{"formula": "Ag (metallic silver)", "xc": "r²SCAN", "C33 [GPa]": 124, "C44 [GPa]": 44.7, "C66 [GPa]": 44.7, "experimental value": "C44 = 46 GPa (single crystal, 300 K)"}
{"formula": "α-BeH2", "sg": "Ibam", "xc": "r2SCAN+D3", "C33 [GPa]": 98.4, "C44 [GPa]": 34.5, "C66 [GPa]": 27.2}
{"formula": "AlB2-type tantalum diboride", "xc": "HSEsol", "C33 [GPa]": 517, "C44 [GPa]": 243, "C66 [GPa]": 261}
{"formula": "crocoite (lead(II) chromate)", "xc": "RPBE", "remark": "it relaxed far from the starting structure", "C33 [GPa]": 30.2, "C44 [GPa]": 11.9, "C66 [GPa]": 14.3}
{"formula": "rock-salt zirconium(IV) carbide", "xc": "rev-vdW-DF2", "C33 [GPa]": 484, "C44 [GPa]": 153, "C66 [GPa]": 153, "experimental value": "C44 = 160 GPa (rock salt (B1))"}
{"formula": "Tl", "sg": "P63/mmc", "xc": "RPBE", "C33 [GPa]": 36.8, "C44 [GPa]": 5.8, "C66 [GPa]": 3.3, "experimental value": "C33 = 52.8 GPa (single crystal, 300 K), C44 = 7.26 GPa (single crystal, 300 K, ultrasonic pulse-echo), C66 = 2.7 GPa (hcp, 300 K)"}
{"formula": "alpha-hexaboron monoxide", "xc": "r²SCAN", "C33 [GPa]": 482, "C44 [GPa]": 188, "C66 [GPa]": 245}
{"formula": "rock-salt zirconium(III) nitride", "xc": "optB88-vdW", "C33 [GPa]": 542, "C44 [GPa]": 116, "C66 [GPa]": 116, "experimental value": "C44 = 138 GPa (rock salt)"}